Calculated properties

PET-OMAD-S (machine-learned potential) predicts that ScHfBi [P4/nmm, No. 129] has an elastic constant C44 of 27.61 GPa, a Poisson's ratio (Hill average) of 0.320, a longitudinal speed of sound in a polycrystal of 3.456 km/s, a transverse speed of sound in a polycrystal of 1.778 km/s and an elastic Debye temperature of 207.2 K. MACE-MPA-0 (machine-learned potential) gives GdSnO [P4/nmm, No. 129] an elastic constant C44 of 18.21 GPa, a Poisson's ratio (Hill average) of 0.324, a longitudinal speed of sound in a polycrystal of 3.865 km/s, a transverse speed of sound in a polycrystal of 1.972 km/s and an elastic Debye temperature of 236.9 K. SevenNet-l3i5 (machine-learned potential) predicts that Cr2SbTe6 [P-31m] (remark: doubtful: it relaxed to a cell whose proportions differ from the given one's by over 8%) has an elastic constant C44 of 3.32 GPa, a Poisson's ratio (Hill average) of 0.342, a longitudinal speed of sound in a polycrystal of 1.955 km/s, a transverse speed of sound in a polycrystal of 0.959 km/s and an elastic Debye temperature of 104.4 K. SevenNet-0 (machine-learned potential) predicts that MgSnH6 [R-3] has an elastic constant C44 of 25.88 GPa, a Poisson's ratio (Hill average) of 0.123, a longitudinal speed of sound in a polycrystal of 3.956 km/s, a transverse speed of sound in a polycrystal of 2.593 km/s and an elastic Debye temperature of 370.9 K. WC predicts that Sr2In [P-62m] has an elastic constant C44 of 16.50 GPa, a Poisson's ratio (Hill average) of 0.313, a longitudinal speed of sound in a polycrystal of 3.076 km/s, a transverse speed of sound in a polycrystal of 1.604 km/s and an elastic Debye temperature of 158.6 K. MACE-MPA-0 (machine-learned potential) predicts that Sc6RuSe2 [P-62m] has an elastic constant C44 of 54.06 GPa, a Poisson's ratio (Hill average) of 0.324, a longitudinal speed of sound in a polycrystal of 4.915 km/s, a transverse speed of sound in a polycrystal of 2.506 km/s and an elastic Debye temperature of 307.7 K. SevenNet-0 (machine-learned potential) gives Pd9InSn2 [P4/mmm, No. 123] an elastic constant C44 of 49.82 GPa, a Poisson's ratio (Hill average) of 0.381, a longitudinal speed of sound in a polycrystal of 4.244 km/s, a transverse speed of sound in a polycrystal of 1.863 km/s and an elastic Debye temperature of 245.7 K. PET-OMat-S+D3(BJ) (machine-learned potential) predicts that Mg3Zn3Se5Te [P3m1, No. 156] has an elastic constant C44 of 14.65 GPa, a Poisson's ratio (Hill average) of 0.343, a longitudinal speed of sound in a polycrystal of 4.210 km/s, a transverse speed of sound in a polycrystal of 2.060 km/s and an elastic Debye temperature of 234.9 K. DFT (r2SCAN) gives LuOH [F-43m, No. 216] an elastic constant C44 of 68.63 GPa, a Poisson's ratio (Hill average) of 0.269, a longitudinal speed of sound in a polycrystal of 5.210 km/s, a transverse speed of sound in a polycrystal of 2.928 km/s and an elastic Debye temperature of 430.6 K. SOGGA gives Pb5CdSe3S3 [P4/mmm] an elastic constant C44 of 14.73 GPa, a Poisson's ratio (Hill average) of 0.288, a longitudinal speed of sound in a polycrystal of 3.478 km/s, a transverse speed of sound in a polycrystal of 1.898 km/s and an elastic Debye temperature of 213.2 K. MACE-MPA-0 (machine-learned potential) predicts that Au2NiSn [P4/mmm, No. 123] has an elastic constant C44 of 14.36 GPa and a Poisson's ratio (Hill average) of 0.417. MACE-MPA-0 (machine-learned potential) gives GaAl4P2As3 [I-4m2, No. 119] an elastic constant C44 of 51.92 GPa, a Poisson's ratio (Hill average) of 0.306, a Vickers hardness (empirical estimate) of 5.774 GPa, a longitudinal speed of sound in a polycrystal of 6.293 km/s, a transverse speed of sound in a polycrystal of 3.327 km/s and an elastic Debye temperature of 393.2 K. PET-MAD-S 1.6 (machine-learned potential) gives Ge4Si7C [P3m1] an elastic constant C44 of 51.91 GPa, a Poisson's ratio (Hill average) of 0.245, a Vickers hardness (empirical estimate) of 8.297 GPa, a longitudinal speed of sound in a polycrystal of 6.744 km/s, a transverse speed of sound in a polycrystal of 3.917 km/s and an elastic Debye temperature of 482.5 K. PET-OMat-S (machine-learned potential) gives Sn5SiN8 [R-3m, No. 166] an elastic constant C44 of 88.37 GPa, a Poisson's ratio (Hill average) of 0.244, a Vickers hardness (empirical estimate) of 15.70 GPa, a longitudinal speed of sound in a polycrystal of 6.698 km/s, a transverse speed of sound in a polycrystal of 3.897 km/s and an elastic Debye temperature of 551.5 K. SevenNet-l3i5 (machine-learned potential) predicts that Zr3Fe2Co [P4/mmm, No. 123] has an elastic constant C44 of 25.97 GPa, a Poisson's ratio (Hill average) of 0.400, a longitudinal speed of sound in a polycrystal of 5.034 km/s, a transverse speed of sound in a polycrystal of 2.056 km/s and an elastic Debye temperature of 274.3 K. MACE-MPA-0 (machine-learned potential) gives MgHgGe2As4 [I-4] an elastic constant C44 of 22.91 GPa, a Poisson's ratio (Hill average) of 0.350, a longitudinal speed of sound in a polycrystal of 3.764 km/s, a transverse speed of sound in a polycrystal of 1.808 km/s and an elastic Debye temperature of 204.0 K. SevenNet-0 (machine-learned potential) gives zircon (ZrSiO4) an elastic constant C44 of 86.17 GPa, a Poisson's ratio (Hill average) of 0.305, a longitudinal speed of sound in a polycrystal of 8.493 km/s, a transverse speed of sound in a polycrystal of 4.495 km/s and an elastic Debye temperature of 666.1 K. In experiments on it, the C44 is 113.6 GPa (zircon), the Poisson's ratio is 0.25 (zircon, 298 K), the longitudinal speed of sound is 8.935 km/s (zircon, single crystal, 298 K, Hill average from single-crystal elastic constants, ultrasonic pulse), the transverse speed of sound is 4.828 km/s (zircon, single crystal, 298 K, Hill average from single-crystal elastic constants, ultrasonic pulse) and the Debye temperature is 718 K (single crystal, from elastic constants, mean sound speed from measured single-crystal elastic constants). PET-OMat-S (machine-learned potential) predicts that MgY2Ni4Si3 [P-4m2, No. 115] has an elastic constant C44 of 56.11 GPa, a Poisson's ratio (Hill average) of 0.336, a longitudinal speed of sound in a polycrystal of 5.698 km/s, a transverse speed of sound in a polycrystal of 2.832 km/s and an elastic Debye temperature of 379.0 K. DFT-PBEsol predicts that CrFe2Ni9 [P4/mmm, No. 123] has an elastic constant C44 of 153.8 GPa, a Poisson's ratio (Hill average) of 0.286, a longitudinal speed of sound in a polycrystal of 6.479 km/s, a transverse speed of sound in a polycrystal of 3.546 km/s and an elastic Debye temperature of 535.5 K. PET-MAD-S 1.6 (machine-learned potential) predicts that HgZn3S2Te2 [R3m, No. 160] has an elastic constant C44 of 20.74 GPa, a Poisson's ratio (Hill average) of 0.313, a longitudinal speed of sound in a polycrystal of 3.804 km/s, a transverse speed of sound in a polycrystal of 1.986 km/s and an elastic Debye temperature of 225.2 K. SevenNet-0 (machine-learned potential) gives BaRuSbO6 [P312, No. 149] an elastic constant C44 of 29.51 GPa, a Poisson's ratio (Hill average) of 0.339, a longitudinal speed of sound in a polycrystal of 4.838 km/s, a transverse speed of sound in a polycrystal of 2.390 km/s and an elastic Debye temperature of 317.1 K. PET-OMAD-S (machine-learned potential) gives Ga5AlN4P2 [R3, No. 146] an elastic constant C44 of 59.90 GPa, a Poisson's ratio (Hill average) of 0.260, a Vickers hardness (empirical estimate) of 10.93 GPa, a longitudinal speed of sound in a polycrystal of 6.720 km/s, a transverse speed of sound in a polycrystal of 3.829 km/s and an elastic Debye temperature of 527.8 K. PET-OMat-S (machine-learned potential) predicts that Pd9NiSb2 [P4/mmm, No. 123] has an elastic constant C44 of 60.21 GPa, a Poisson's ratio (Hill average) of 0.364, a longitudinal speed of sound in a polycrystal of 4.347 km/s, a transverse speed of sound in a polycrystal of 2.009 km/s and an elastic Debye temperature of 268.4 K. DFT-PBEsol predicts that Ba2Ag2ZnO2Te2 [I4/mmm] has an elastic constant C44 of 33.11 GPa, a Poisson's ratio (Hill average) of 0.297, a longitudinal speed of sound in a polycrystal of 3.745 km/s, a transverse speed of sound in a polycrystal of 2.011 km/s and an elastic Debye temperature of 241.3 K. hybrid DFT (HSE06) predicts that CaCu [Pm-3m] has an elastic constant C44 of 16.54 GPa, a Poisson's ratio (Hill average) of 0.283, a longitudinal speed of sound in a polycrystal of 3.984 km/s, a transverse speed of sound in a polycrystal of 2.192 km/s and an elastic Debye temperature of 253.7 K. DFT-PBEsol predicts that Cr7Ni [Im-3m, No. 229] (remark: doubtful) has an elastic constant C44 of 124.2 GPa, a largest spin moment on one atom of 0.931 μB, a Poisson's ratio (Hill average) of 0.268, a longitudinal speed of sound in a polycrystal of 7.017 km/s, a transverse speed of sound in a polycrystal of 3.949 km/s and an elastic Debye temperature of 584.6 K. MACE-MPA-0 (machine-learned potential) predicts that MgHg3S2Se2 [R3m, No. 160] has an elastic constant C44 of 12.69 GPa, a Poisson's ratio (Hill average) of 0.351, a longitudinal speed of sound in a polycrystal of 3.192 km/s, a transverse speed of sound in a polycrystal of 1.531 km/s and an elastic Debye temperature of 168.7 K. PET-MAD-S 1.6 (machine-learned potential) predicts that CaTcF6 [P312, No. 149] has an elastic constant C44 of 30.40 GPa, a Poisson's ratio (Hill average) of 0.328, a longitudinal speed of sound in a polycrystal of 3.812 km/s, a transverse speed of sound in a polycrystal of 1.928 km/s and an elastic Debye temperature of 263.5 K. PET-MAD-S 1.6 (machine-learned potential) gives Pd2Pb [P6_3/mmc, No. 194] an elastic constant C44 of 13.14 GPa, a Poisson's ratio (Hill average) of 0.421, a longitudinal speed of sound in a polycrystal of 3.268 km/s, a transverse speed of sound in a polycrystal of 1.206 km/s and an elastic Debye temperature of 155.3 K. PET-OMat-S (machine-learned potential) gives Pt6CdAl [P4/mmm, No. 123] (at the lattice parameters of Pt6InAl) an elastic constant C44 of 73.22 GPa, a Poisson's ratio (Hill average) of 0.377, a longitudinal speed of sound in a polycrystal of 3.858 km/s, a transverse speed of sound in a polycrystal of 1.715 km/s and an elastic Debye temperature of 229.5 K. MACE-MPA-0 (machine-learned potential) predicts that LiVPt2 [P4/mmm, No. 123] has an elastic constant C44 of 77.31 GPa, a Poisson's ratio (Hill average) of 0.289, a longitudinal speed of sound in a polycrystal of 4.039 km/s, a transverse speed of sound in a polycrystal of 2.200 km/s and an elastic Debye temperature of 303.8 K. EAM (force field) gives Ta2Pd [I4/mcm, No. 140] an elastic constant C44 of 67.93 GPa, a Poisson's ratio (Hill average) of 0.377, a longitudinal speed of sound in a polycrystal of 4.593 km/s, a transverse speed of sound in a polycrystal of 2.044 km/s and an elastic Debye temperature of 262.1 K.